Simulation summary

Crystal; Space group; Case; experimental value; Functional; Remark; Result
Zr3Cu; Pm-3m; -1% uniaxial deformation along [111]; -; revPBE; -; "density of states within about 0.2 eV of the Fermi level 1.290 states/eV per atom; mean Fermi velocity 2.753 10⁵ m/s; energy relative to the unstrained cell 0.543 meV/atom; uniaxial stress, positive in tension -0.831 GPa"
Mg2La; P63/mmc; -; -; PBEsol; -; density of states within about 0.2 eV of the Fermi level 0.976 states/eV per atom
ordered Hf0.25Ti0.75N; Pm-3m; -; -; PBE; -; density of states within about 0.2 eV of the Fermi level 0.447 states/eV per atom
Mn2NiCuSb2; R3m; -; -; WC; -; "density of states within about 0.2 eV of the Fermi level 0.393 states/eV per atom; spin polarisation near the Fermi level -4.44 %; largest spin moment on one atom 3.771 μB"
Fe3Cu5; Pmm2; -; -; PBE; -; "density of states within about 0.2 eV of the Fermi level 0.656 states/eV per atom; spin polarisation near the Fermi level -49.70 %; largest spin moment on one atom 2.602 μB"
double perovskite Ba2FeMoO6; Fm-3m; under 1.5 GPa; Ba2FeMoO6 (Fm-3m): ordered moment 4.1 μB (for Fe, give or take 0.1, at 10 K, by neutron diffraction, on a powder); PBE; -; "density of states within about 0.2 eV of the Fermi level 0.213 states/eV per atom; spin polarisation near the Fermi level -100 %; largest spin moment on one atom 3.709 μB"
NbWS4; -; 2D form, +1% in-plane biaxial strain; -; rSCAN; -; density of states within about 0.2 eV of the Fermi level 0.393 states/eV per atom
PbSnBi2; P3m1; -; -; PBE; -; density of states within about 0.2 eV of the Fermi level 0.292 states/eV per atom
WNbMo2; C2/m; -; -; PBE; -; "density of states within about 0.2 eV of the Fermi level 0.453 states/eV per atom; mean Fermi velocity 7.439 10⁵ m/s"
InBP2; R3m; -; -; LDA; -; density of states within about 0.2 eV of the Fermi level 0.102 states/eV per atom
HfPtSi2; Pmc21; biaxial ε∥ = -2.4%, (010) plane; -; PBE+SOC; -; density of states within about 0.2 eV of the Fermi level 0.482 states/eV per atom
hcp Cu; P63/mmc; +1.5% biaxial strain in the (10-10) plane; -; PBEsol; -; "density of states within about 0.2 eV of the Fermi level 0.328 states/eV per atom; mean Fermi velocity 9.683 10⁵ m/s; energy relative to the unstrained cell 3.515 meV/atom; mean in-plane stress, positive in tension 3.355 GPa"
EuS; Fm-3m; -; -; r2SCAN; doubtful; "density of states within about 0.2 eV of the Fermi level 0.630 states/eV per atom; spin polarisation near the Fermi level 81.73 %"
Co3Ir; Pmm2; -; -; PBE; -; "density of states within about 0.2 eV of the Fermi level 1.092 states/eV per atom; spin polarisation near the Fermi level -22.66 %; largest spin moment on one atom 1.841 μB"
Sn3CuO4; P4mm; biaxial ε∥ = -2.4%, (100) plane; -; r²SCAN+rVV10; -; "density of states within about 0.2 eV of the Fermi level 0.099 states/eV per atom; spin polarisation near the Fermi level -44.19 %; largest spin moment on one atom 0.572 μB"
Sb2O3; P42/mcm; -; -; revTPSS; doubtful; density of states within about 0.2 eV of the Fermi level 0.105 states/eV per atom